Computed values

Within HSE06, ordered BeSe0.5S0.5 [Cmmm] is found to have a volume of 16.4 Å³ per atom.
Within r2SCAN+rVV10, BiScSeTe2 [R-3m] is found to have a volume of 30.6 Å³ per atom.
Within HSE06, Cu2S (copper(I) sulfide) [P43212] is found to have a volume of 15.1 Å³ per atom. Measurements on it find a volume of 15.02 Å³/atom (diffraction).
Within WC, cubic gallium nitride is found to have a volume of 11.8 Å³ per atom. Experiment gives GaN (P63mc) a volume of 11.52 Å³/atom (diffraction).
Within LC-ωPBE, Ge2Pb3S2Se3 [R3m] is found to have a volume of 25.9 Å³ per atom.
Ti2S2SeTe [P3m1] was studied in rVV10, where its volume equals 22.2 Å³ per atom.
Within rSCAN, intermetallic Ga3Pt2 [P-3m1] is found to have a volume of 16.4 Å³ per atom. Experimentally, it has a volume of 15.95 Å³/atom (diffraction).
Within HISS, CGe3 [R-3m] (+0.8% biaxial strain in the (0001) plane) is found to have a volume of 17.0 Å³ per atom.
MoPtAl2 [P4/mmm] (-2% biaxial strain in the (001) plane) was studied in HSE06, where its volume equals 14.3 Å³ per atom.
Within PBEsol, damiaoite (In2Pt) (-2.4% biaxial strain in the (111) plane) is found to have a volume of 21.2 Å³ per atom. As measured, unstrained In2Pt (Fm-3m) has a volume of 21.48 Å³/atom (diffraction).
Within HSE06, cadmium silver zirconium sulfide (CdAg2ZrS4) [I-4] is found to have a volume of 25.0 Å³ per atom.
Within r²SCAN, BaS3 (barium trisulfide) [Aea2] (+2.4% uniaxial strain along [010]) is found to have a volume of 28.7 Å³ per atom. As measured, unstrained BaS3 (P21212) has a volume of 24.16 Å³/atom (diffraction).
Within LDA, intermetallic LaCoSn5 [P4/mmm] is found to have a volume of 22.8 Å³ per atom.
LaYO3 (lanthanum yttrium oxide) [R-3] was studied in GAM, where its volume equals 16.6 Å³ per atom.
niobium rhodium tin antimonide (Nb4Rh4Sn3Sb) [P-43m] was studied in r²SCAN, where its volume equals 19.6 Å³ per atom.
trigonal selenium [P3121] was studied in r2SCAN+D3(BJ), where its volume equals 27.1 Å³ per atom. In experiments on Se (P3121), the volume is 27.26 Å³/atom (diffraction).
intermetallic Cu3Sn [Pm-3m] was studied in HSE06, where its volume equals 14.5 Å³ per atom. As measured, Cu3Sn (Cmcm) has a volume of 14.28 Å³/atom (293 K, diffraction).
B2O6PbSn [R-3] was studied in r²SCAN, where its volume equals 12.1 Å³ per atom.
Within r²SCAN, Ca3GeS4 [Pmm2] is found to have a volume of 22.7 Å³ per atom.
barium tungsten fluoride (BaWF6) [Fm-3m] (+2% uniaxial strain along [001]) was studied in SevenNet-l3i5 (machine-learned potential), where its volume equals 25.1 Å³ per atom.
ordered Cd0.25Hg0.75O [Pm-3m] was studied in HSE06, where its volume equals 14.0 Å³ per atom.
AuLa2LiO2Te2 [P-4m2] was studied in HSE06, where its volume equals 21.6 Å³ per atom.
CN3Ti4 [P2/m] was studied in HSE12, where its volume equals 9.4 Å³ per atom.
HfTiN2S [I4mm] was studied in LDA, where its volume equals 17.6 Å³ per atom.
Within LDA, ordered InTe0.5S0.5 [Pmn21] (remark: doubtful: it relaxed to a cell whose proportions differ from the given one's by over 8%) is found to have a volume of 26.8 Å³ per atom.
GeMn2Te4 [I-42m] was studied in r²SCAN (remark: doubtful: it relaxed to a cell whose proportions differ from the given one's by over 8%), where its volume equals 33.2 Å³ per atom.
Within PBEsol, beryllium mercury magnesium sulfide (BeHgMg2S4) [R3m] is found to have a volume of 21.0 Å³ per atom.
CsLi2NaS4Sn2 [Cm] was studied in MACE-MPA-0 (machine-learned potential), where its volume equals 29.1 Å³ per atom.
BaCaIn2O2Sr4 [I4/mmm] was studied in PBEsol, where its volume equals 27.0 Å³ per atom.
Within r2SCAN+D3(BJ), titanium tin platinum sulfide (TiSnPtS6) [P3m1] is found to have a volume of 20.4 Å³ per atom.
ordered ZnSe0.5S0.5 [R3m] was studied in r²SCAN (remark: doubtful: the cell may not be fully relaxed), where its volume equals 17.9 Å³ per atom.
intermetallic Ta2CrIr [P4/mmm] (-2.4% biaxial strain in the (001) plane) was studied in PBEsol, where its volume equals 14.9 Å³ per atom.